Simulation summary

Formula  Symmetry  System  experimental value  Method  Result
Ni$_{3}$IrGe$_{2}$Si$_{2}$  Pm  +1% (001) biaxial strain  -  PBEsol  lattice constant a 5.355 Å; lattice constant b 3.426 Å; lattice constant c 5.765 Å; density 8.945 g/cm³; mean distance to the nearest neighbour 2.334 Å; shortest distance from Ge to its first shell of neighbours 2.364 Å
AlGaO$_{3}$  R-3  -  -  PBEsol  lattice constant a 4.886 Å; lattice constant c 13.26 Å; density 5.258 g/cm³; mean distance to the nearest neighbour 1.884 Å
GaInCdO$_{4}$  Imma  -1.5% (100) biaxial strain  -  PBE  lattice constant a 6.377 Å; lattice constant b 6.401 Å; lattice constant c 8.915 Å; density 6.588 g/cm³; mean distance to the nearest neighbour 2.075 Å; shortest distance from Cd to its first shell of neighbours 2.184 Å
LiSbS$_{2}$  C2/c  -  a = 8.021, b = 7.924, c = 6.699 Å (293 K, powder X-ray diffraction, on the paper's own axes)  PBEsol  lattice constant a 7.597 Å; lattice constant b 7.607 Å; lattice constant c 6.652 Å; density 4.056 g/cm³; β of the conventional cell 124.8 °
AlB$_{3}$N$_{4}$  Imm2  -  -  PBE+D3(BJ)  lattice constant a 2.637 Å; lattice constant b 13.30 Å; lattice constant c 4.704 Å; density 2.324 g/cm³; mean distance to the nearest neighbour 1.499 Å
TaWMoP3  P3m1  +1.5% uniaxial strain along [0001]  -  LDA  lattice constant a 3.197 Å; lattice constant c 9.775 Å; density 10.63 g/cm³; mean distance to the nearest neighbour 2.450 Å; shortest distance from W to its first shell of neighbours 2.438 Å; longest distance from W to its first shell of neighbours 2.450 Å
NiCo$_{3}$Zn$_{2}$O$_{8}$  R-3m  -  -  PBE+U  lattice constant a 5.776 Å; lattice constant c 14.29 Å
MnP-type NiSi  Pnma  at 3 GPa  NiSi (B31 (MnP type), Pnma) at ambient pressure: density 5.86 g/cm³; NiSi (Pnma): a = 5.18, b = 3.34, c = 5.62 Å (diffraction, on the paper's own axes)  PBEsol  lattice constant a 5.088 Å; lattice constant b 3.344 Å; lattice constant c 5.463 Å; density 6.201 g/cm³; mean distance to the nearest neighbour 2.257 Å; shortest distance from Ni to its first shell of neighbours 2.257 Å
MoW$_{3}$O$_{12}$  Cm  at a pressure of 5 GPa  -  r2SCAN  lattice constant a 10.64 Å; lattice constant b 10.65 Å; lattice constant c 3.857 Å; density 6.383 g/cm³
hexagonal iron selenide  -  -  a = 3.64, c = 5.97 Å (NiAs type), density 6.7 g/cm³ (hexagonal, 298 K)  PBE  lattice constant a 3.827 Å; lattice constant c 5.019 Å; density 7.032 g/cm³; mean distance to the nearest neighbour 2.525 Å; shortest distance from Fe to its first shell of neighbours 2.510 Å; longest distance from Fe to its first shell of neighbours 2.541 Å
β-cesium chloride  -  at a pressure of 1 GPa  CsCl (halite type, Fm-3m) at ambient pressure: density 3.23 g/cm³ (high-temperature phase); CsCl (rock-salt, Fm-3m) at ambient pressure: a = 7.1 Å (high-temperature phase, above 445 C)  r2SCAN  lattice constant a 6.866 Å; density 3.454 g/cm³; mean distance to the nearest neighbour 3.433 Å; shortest distance from Cl to its first shell of neighbours 3.433 Å; longest distance from Cl to its first shell of neighbours 3.433 Å; change in volume -5.725 %
barium zinc oxysulfide  Cmcm  -  a = 3.962, b = 12.854, c = 6.117 Å (240 K, diffraction, on the paper's own axes)  r2SCAN  lattice constant a 3.954 Å; lattice constant b 12.90 Å; lattice constant c 6.124 Å; density 5.331 g/cm³; mean distance to the nearest neighbour 2.285 Å; shortest distance from S to its first shell of neighbours 2.325 Å
FeLi$_{2}$O$_{3}$  C2/m  -  -  PBEsol  lattice constant a 4.864 Å; lattice constant b 8.416 Å; lattice constant c 4.951 Å; density 4.091 g/cm³; mean distance to the nearest neighbour 1.922 Å; β of the conventional cell 109.4 °
AlScY$_{2}$N$_{4}$  I4/mmm  -  -  PBE  lattice constant a 4.698 Å; lattice constant c 9.240 Å; density 4.980 g/cm³; mean distance to the nearest neighbour 2.279 Å
Pt$_{4}$GeSi  P-6m2  -  -  PBEsol  lattice constant a 4.132 Å; lattice constant c 6.040 Å; density 16.38 g/cm³; mean distance to the nearest neighbour 2.526 Å
SrGd2FeS5  I4/mcm  -  -  PBE+U  lattice constant a 7.693 Å; lattice constant c 13.30 Å
SnSi4Ge5  R3m  -  -  PBE  lattice constant a 4.042 Å; lattice constant c 49.64 Å; density 4.215 g/cm³; mean distance to the nearest neighbour 2.441 Å; shortest distance from Sn to its first shell of neighbours 2.572 Å; longest distance from Sn to its first shell of neighbours 2.676 Å
Al$_{2}$NP  P-4m2  +2.4% (110) biaxial strain  -  PBE  lattice constant a 3.506 Å; lattice constant c 5.033 Å; density 2.658 g/cm³; mean distance to the nearest neighbour 2.093 Å; shortest distance from N to its first shell of neighbours 2.017 Å; longest distance from N to its first shell of neighbours 2.017 Å
BiSb3Te6  Cm  -  -  PBE+D3(BJ)  lattice constant a 20.12 Å; lattice constant b 4.300 Å; lattice constant c 7.457 Å; density 6.950 g/cm³; mean distance to the nearest neighbour 3.036 Å; β of the conventional cell 97.05 °
InNaS$_{2}$  R-3m  +2% (0001) biaxial strain  unstrained InNaS2 (α-NaFeO2 type, R-3m): a = 3.803, c = 19.89 Å (X-ray diffraction)  PBEsol  lattice constant a 3.876 Å; lattice constant c 19.62 Å; density 3.942 g/cm³; mean distance to the nearest neighbour 2.716 Å; shortest distance from In to its first shell of neighbours 2.656 Å; longest distance from In to its first shell of neighbours 2.656 Å
VTiSi$_{4}$  Amm2  -  -  PBE  lattice constant a 3.573 Å; lattice constant b 3.492 Å; lattice constant c 13.26 Å; density 4.237 g/cm³; mean distance to the nearest neighbour 2.488 Å; shortest distance from Si to its first shell of neighbours 2.402 Å
Ge$_{3}$Si  R3m  -2.25% (0001) biaxial strain  -  PBEsol  lattice constant a 3.873 Å; lattice constant c 19.58 Å; density 4.817 g/cm³; mean distance to the nearest neighbour 2.388 Å; shortest distance from Si to its first shell of neighbours 2.379 Å; longest distance from Si to its first shell of neighbours 2.392 Å
Ni$_{20}$V$_{3}$B$_{6}$  Fm-3m  -  -  PBE  lattice constant a 10.45 Å
Rb3LiMnO4  C2/c  -  -  PBE+U  lattice constant a 11.09 Å; lattice constant b 10.08 Å; lattice constant c 6.281 Å; β of the conventional cell 104.9 °
Bi$_{2}$EuO$_{4}$Br  P4/mmm  -  a = 3.901, c = 9.179 Å (diffraction)  PBE  lattice constant a 3.949 Å; lattice constant c 9.414 Å; density 8.073 g/cm³; mean distance to the nearest neighbour 2.443 Å
PdRh$_{2}$V$_{9}$Pr$_{2}$  Cmcm  -  -  PBE  lattice constant a 12.81 Å; lattice constant b 8.109 Å; lattice constant c 9.062 Å
Zn$_{4}$Hg$_{2}$Se$_{3}$Te$_{3}$  P3m1  -  -  PBEsol  lattice constant a 4.233 Å; lattice constant c 21.00 Å; density 6.535 g/cm³; mean distance to the nearest neighbour 2.537 Å; shortest distance from Zn to its first shell of neighbours 2.432 Å; longest distance from Zn to its first shell of neighbours 2.631 Å
ZnCdSeTe  P3m1  -  -  PBEsol  lattice constant a 4.292 Å; lattice constant c 7.041 Å; density 5.682 g/cm³; mean distance to the nearest neighbour 2.540 Å
CrPtO$_{2}$  C2/m  under uniaxial strain of +1.5% in the [001] direction  -  PBE  lattice constant a 4.943 Å; lattice constant b 2.946 Å; lattice constant c 6.446 Å; density 10.23 g/cm³; mean distance to the nearest neighbour 1.998 Å; shortest distance from Cr to its first shell of neighbours 1.984 Å
CaTi4S8  R-3m  -  -  PBE  lattice constant a 6.861 Å; lattice constant c 20.41 Å; density 2.922 g/cm³; mean distance to the nearest neighbour 2.463 Å
BiNi$_{2}$Y$_{5}$  I4/mcm  -1.2% (001) biaxial strain  -  PBEsol  lattice constant a 7.508 Å; lattice constant c 13.60 Å; density 6.678 g/cm³; mean distance to the nearest neighbour 2.888 Å; shortest distance from Ni to its first shell of neighbours 2.784 Å; longest distance from Ni to its first shell of neighbours 2.939 Å
tetragonal lead titanate  -  +0.8% (001) biaxial strain  unstrained PbTiO3 (P4mm): density 7.9 g/cm³ (single crystal); unstrained PbTiO3 (P4mm): a = 3.901, c = 4.15 Å (300 K, synchrotron powder XRD)  PBEsol  lattice constant a 3.906 Å; lattice constant c 4.109 Å; density 8.029 g/cm³; mean distance to the nearest neighbour 2.008 Å; shortest distance from Pb to its first shell of neighbours 2.521 Å; longest distance from Pb to its first shell of neighbours 2.795 Å